Simulation summary

ordered VGe₀.₇₅Sn₀.₂₅ (No. 160) / DFT (PBEsol) / volume: 17.8 A^3/atom
Ti₂NbZn (No. 225) / rMS-RPBEl / volume: 16.3 A^3/atom
TiIrFeGe (No. 119) / DFT (PBEsol) / volume: 13.1 A^3/atom
K4SiGeAs4 (I222) / SCAN+rVV10 / volume: 29.6 A^3/atom
B19 VPt (No. 51), uniaxial strain ∥ [010]: +1.6% / MEAM (force field) / volume: 14.2 A^3/atom; vs experiment: unstrained VPt (P4/mmm): volume 14.08 Å³/atom (diffraction)
CsK2AsO4 (I-42m), at 2.5 GPa / DFT (PBEsol) / volume: 18.7 A^3/atom
Mg2AsP7 (P1), -2% biaxial strain in the (001) plane / r2SCAN+D3(BJ) / volume: 19.2 A^3/atom
W₄Si₃C (No. 42) / PET-MAD-S 1.6 (machine-learned potential) / volume: 13.9 A^3/atom
Bi₂S₂Se (No. 71) / r2SCAN+D4 / volume: 29.6 A^3/atom
Te₃SeO₈ (No. 5) / DFT (PBEsol) / volume: 14.4 A^3/atom; vs experiment: Te3SeO8 (P-1): volume 14.64 Å³/atom (diffraction)
ScRhPt2 (P4/mmm) / DFT (PBEsol) / volume: 15.1 A^3/atom
SnSe₃ (No. 123) / LAK / volume: 26.1 A^3/atom